Computed values

* hexagonal tantalum diboride: LAK isotropic shear modulus 200 GPa, polycrystalline Young's modulus E 494 GPa, effective isotropic Poisson ratio 0.236, second-order elastic constant C11 615 GPa, second-order elastic constant C12 147 GPa, second-order elastic constant C13 213 GPa; vs experiment: shear modulus = 228 GPa (powder), Young's modulus = 551 GPa (powder)